Calculated properties

r2SCAN gives BeZnGe2P2As2 (space group P1, No. 1) a mean atomic volume of 19.8 Å3/atom. TM predicts that SnHf2SiO8 (space group Immm, No. 71) has a mean atomic volume of 11.2 Å3/atom. GFN1-xTB (tight binding) gives SnGe3 (space group R3m, No. 160) a mean atomic volume of 26.2 Å3/atom. SCAN+rVV10 predicts that ScGaAl2N4 (space group P-42m) (+1% biaxial strain in the (001) plane) has a mean atomic volume of 11.6 Å3/atom. PBEsol gives B4N2PAs (space group P3m1) (at 3 GPa) a mean atomic volume of 9.0 Å3/atom. r2SCAN predicts that InAl3N4 (space group Amm2, No. 38) (-1.5% (001) biaxial strain) has a mean atomic volume of 11.5 Å3/atom. LDA gives cobalt monosilicide (space group Pnma, No. 62) (uniaxial strain ∥ [010]: -0.5%) a mean atomic volume of 11.0 Å3/atom. r2SCAN predicts that CaHgBr2 (space group R-3m, No. 166) has a mean atomic volume of 36.7 Å3/atom. HISS predicts that MnFe2Co3 (space group P4/mmm) (+2.4% biaxial strain in the (110) plane) has a mean atomic volume of 12.7 Å3/atom. PBEsol gives In3Ga2P3As2 (space group Imm2, No. 44) (+1% (001) biaxial strain) a mean atomic volume of 24.5 Å3/atom. rVV10 predicts that TiZrSeTe3 (space group P3m1) has a mean atomic volume of 28.9 Å3/atom. Experimentally, unstrained ZrGeO4 (I41/a) has a volume of 10.41 Å³/atom (diffraction). r2SCAN predicts that scheelite zirconium germanate (-1.5% (001) biaxial strain) has a mean atomic volume of 10.3 Å3/atom. As measured, Na2O (Fm-3m) has a volume of 14.25 Å³/atom (diffraction). r2SCAN gives antifluorite sodium oxide a mean atomic volume of 13.8 Å3/atom. LDA gives RbS3Br (space group R3m, No. 160) a mean atomic volume of 29.3 Å3/atom. LDA predicts that NaAgC2 (space group P4/mmm, No. 123) has a mean atomic volume of 16.8 Å3/atom. r2SCAN gives chromium monocarbide (space group Fm-3m, No. 225) a mean atomic volume of 8.8 Å3/atom.